DFT results

RbTlF4 (Pbcm) by r2SCAN => V/N 18.1 Å³ per atom
Bi5O7I (Ibca) by r2SCAN+rVV10 => electron polaron level depth (E_CBM − ε_pol) 1.07 eV, electron self-trapping energy 0.28 eV
CaCoPt4AuSn (112) surface (P4/mmm) by RPBE (remark: on (112), O next to Ca, H to Pt) => activation barrier Ea for dissociating gaseous H2O on the surface, calculated with the RPBE functional 0.13 eV, activation barrier Ea for H2O(ads) dissociation calculated with the RPBE functional 0.69 eV, RPBE transition-state energy for H2O dissociation 0.13 eV
Y3W2SbO12 (013) surface (Pc) by r2SCAN => surface energy σ 0.80 J/m²
Hg3Pd2Ir3Te6 (Cmcm) by PBEsol => density 10.90 g/cm³, energy relative to the most stable decomposition products 83 meV per atom, density of states at the Fermi energy 0.37 per eV per atom
Ho2Pt (Pnma), (011) surface by r2SCAN => surface energy σ 1.24 J/m²
LaCuO3 (Im-3) by r2SCAN => E_f -2.25 eV/atom
LiMg2Hf2TaN6 (Fddd) by an optimally tuned hybrid (PBE-based, with a spin-orbit correction) => theoretical band gap indirectness (E_dir − Eg) from the optimally tuned hybrid 0.00 eV
Nb3SeS3 (P63/m) by r2SCAN+rVV10 => energy relative to the most stable decomposition products 42 meV per atom, density of states at the Fermi energy 0.43 per eV per atom
Ca3MgZrO6 (R-3c) by r2SCAN => E_f -3.19 eV/atom
gamma-TeO2 by r2SCAN => V/N 15.8 Å³ per atom; vs observed: volume 15.23 Å³/atom (diffraction)
TiTaC2 (R-3m), neutral carbon vacancy defect by r2SCAN with the RPA's correction => RPA-corrected vacancy formation energy of the most electronegative element 0.91 eV